Simulation summary

| formula | symmetry | case | theory | remark | result | experiment |
|---|---|---|---|---|---|---|
| wurtsalt ZnZrN₂ | P3m1, no. 156 | biaxially strained by +3% in the (0001) plane | DFT-r2SCAN | - | volume 12.9 A^3/atom | - |
| Zn₃S₂Se | I4̄m2, no. 119 | biaxially strained by -1% in the (100) plane | r2SCAN0 | - | theoretical VBM–CBM gap 3.96 eV | - |
| ditin trioxide | R3̄, no. 148 | biaxially strained by +2.4% in the (0001) plane | DFT-HSE06 | - | theoretical minimum direct band gap 3.419 eV | - |
| MgAuAl4 | C2/m | - | DFT-r2SCAN | without LO-TO splitting | highest optical phonon frequency at Γ 336 1/cm | - |
| D03 triiron aluminide | - | (001) in-plane biaxial strain of +2%, no out-of-plane cell relaxation | WC | - | density of states within about 0.2 eV of the Fermi energy 1.073 states/eV per atom; avg. Fermi velocity vF 2.387 10⁵ m/s; degree of spin polarisation around EF -51.83 %; highest spin magnetic moment among all atomic sites 2.451 Bohr magnetons | unstrained Fe3Al (D03, Fm-3m): ordered moment 1.46 μB (for Fe, 298 K, A site, neutron diffraction) |
| InAl₃P₂Sb₂ | P3m1, no. 156 | - | WC | doubtful: it includes the strain energy of another functional's geometry | formation energy per atom -0.22 eV per atom | - |
| Sn3ZnSe4 | Amm2 | on the lattice of Cd3ZnSe4 | optB86b-vdW | - | theoretical VBM–CBM gap 0.00 eV | - |
| barium calcium fluoride BaCaF₂ | R3̄m, no. 166 | - | DFT-PBEsol | - | formation energy per atom -2.90 eV per atom | - |
| cadmium mercury zinc sulfide Cd₂HgZnS₄ | R3m, no. 160 | - | DFT-r2SCAN | - | formation energy per atom -0.66 eV per atom | - |
| CaCuNiGa₂ intermetallic | I4̄m2, no. 119 | - | DFT-PBEsol | - | volume 16.8 A^3/atom | - |
| rubidium lithium platinum oxide Rb₂Li₂PtO₄ | C2/m, no. 12 | - | DFT-PBEsol | doubtful | average high-frequency dielectric constant 4.676; n∞ (orientational average) 2.162 | - |
| sodium lithium selenide NaLiSe | R3̄m, no. 166 | - | DFT-r2SCAN | - | hole eff. mass (directional harmonic avg.) 0.733 m0 | - |
| YCO | C2/m | - | DFT-HSE06 | - | theoretical minimum direct band gap 4.492 eV | - |
| magnesium gallium oxide | Cmcm, no. 63 | - | WC | doubtful | hole eff. mass (directional harmonic avg.) 1.549 m0 | - |
| Y₂PtAu intermetallic | P4/mmm, no. 123 | in the Ca₂PtAu lattice | SCAN | - | theoretical VBM–CBM gap 0.00 eV | - |
| Mg5ZnO6 | R32 | +1% biaxial strain in the (0001) plane | DFT-PBEsol | - | volume 11.2 A^3/atom | - |
| B1 magnesium monoxide | - | - | AFQMC | - | volume 9.3 A^3/atom | volume 9.33 Å³/atom (298 K, diffraction) |
| titanium vanadium germanide TiVGe | I4/mmm, no. 139 | uniaxial strain ∥ [100]: -0.5% | r2SCAN+SOC | - | theoretical VBM–CBM gap 0.00 eV | - |
| CdI2-type silicon(IV) sulfide | - | uniaxial strain ∥ [112̄0]: +0.5% | r2SCAN0 | - | theoretical VBM–CBM gap 3.16 eV | - |
| NiSn₂Pb₂ intermetallic | Immm, no. 71 | - | PBEsol+DMFT | - | long-time d-shell moment in the paramagnet (maximum over sites) 0.046 Bohr magnetons; largest instantaneous d-shell magnetic moment 0.953 Bohr magnetons; quasiparticle mass renormalisation 1.092 | - |
| CsO₃Cl | P2₁/m, no. 11 | - | DFT-HSE06 | - | theoretical VBM–CBM gap 7.37 eV | - |
| zinc telluride | R3m, no. 160 | - | DFT-PBEsol | - | volume 27.9 A^3/atom | ZnTe (F-43m): volume 28.22 Å³/atom (diffraction) |
| Ca₄TeSe₃ | R3̄m, no. 166 | - | AM05 | - | theoretical VBM–CBM gap 1.45 eV | - |
| titanium indium oxide Ti₃InO | Pm3̄m, no. 221 | - | DFT-PBEsol | - | density of states within about 0.4 eV of the Fermi energy 1.178 states/eV per atom; degree of spin polarisation around EF 6.10 %; highest spin magnetic moment among all atomic sites 0.283 Bohr magnetons | - |
| nickel indium telluride Ni₃In₂Te₂ | R3̄m, no. 166 | - | DFT-PBEsol | - | stiffness matrix element C33 113.8 GPa; stiffness matrix element C44 46.93 GPa; Voigt-Reuss-Hill Poisson ratio ν_VRH 0.300; polycrystalline longitudinal sound velocity 3.911 km/s; shear sound speed (polycrystalline) 2.090 km/s; θD from elastic constants 262.8 K | - |
| TiNbSi₂As₂ | P4mm, no. 99 | - | DFT-PBEsol | without LO-TO splitting | highest optical phonon frequency at Γ 425 1/cm | - |
| Rh5Pd | P4/mmm | - | HSE12s+SOC | - | density of states within about 0.2 eV of the Fermi energy 0.944 states/eV per atom | - |
| nickel gold telluride NiAuTe | P4/nmm, no. 129 | - | DFT-PBEsol | - | density of states within about 0.2 eV of the Fermi energy 0.490 states/eV per atom; GH 22.47 GPa; polycrystalline Young's modulus (Hill) 63.23 GPa; stiffness matrix element C11 139.4 GPa; stiffness matrix element C12 92.78 GPa; stiffness matrix element C13 93.81 GPa | - |
| SnSi₃Ge₆ | Cm, no. 8 | - | DFT-HSE06 | - | lowest optical phonon frequency at Γ (imaginary shown as negative) 71.66 1/cm | - |
| magnesium cadmium oxide MgCdO₂ | R3m, no. 160 | - | DFT-HSE06 | doubtful | hole eff. mass (directional harmonic avg.) 0.952 m0 | - |
| indium gallium aluminum nitride InGaAlN₃ | P3m1, no. 156 | - | DFT-HSE06 | - | theoretical VBM–CBM gap 1.95 eV | - |
| indium copper bismuth antimonide In₄Cu₄BiSb₃ | P4̄3m, no. 215 | - | DFT-PBEsol | - | lowest optical phonon frequency at Γ (imaginary shown as negative) 51.21 1/cm | - |